Simulation summary

formula & space group & case & functional & remark & result & observed \\
\hline
In₂Sc₅N₇ & I4̄m2 & - & DFT-PBEsol & - & average volume per atom 15 A^3/atom & - \\
scheelite-type KTcO4 & I41/a & at 9 GPa & DFT-PBE & - & wavenumber of the lowest-lying optical phonon at the Brillouin zone centre (negative if imaginary) 82.33 cm⁻¹ & - \\
niobium monophosphide (NbP) & I4₁md & under uniaxial strain of -0.8% in the [110] direction & DFT-PBEsol & - & elastic strain energy 1.300 meV atom⁻¹; uniaxial stress (tension positive) -3.038 GPa & - \\
B2 nickel monoaluminide & Pm3̄m & - & DFT-PBEsol & - & elastic constant C44 129.0 GPa; isotropically averaged Drude plasma energy 7.247 eV; ρ × λ (directional average) 7.249 10⁻¹⁶ Ω m²; Hill-averaged Poisson ratio 0.305; polycrystalline longitudinal sound velocity 6.770 km s⁻¹; shear sound speed (polycrystalline) 3.589 km s⁻¹ & C44 = 116 GPa, Poisson's ratio = 0.318 (ultrasonic pulse-echo) \\
SnSi₃C₂Ge₂ & Cm & under biaxial strain of -1% in the (001) plane & GFN1-xTB (tight binding) & - & average volume per atom 17 A^3/atom & - \\
HfGeTi₂S₈ & Pmm2 & - & rVV10 & doubtful: the gap is so narrow that the bands may be crossed or inverted & theoretical minimum direct energy gap 0.191 eV & - \\
WMoN2 & P3m1 & - & DFT-PBE & - & average volume per atom 10 A^3/atom & - \\
In₂GaAl₃N₆ & P31m & under uniaxial strain of -1.2% in the [0001] direction & DFT-PBE & - & theoretical band-gap energy 1.5 eV & - \\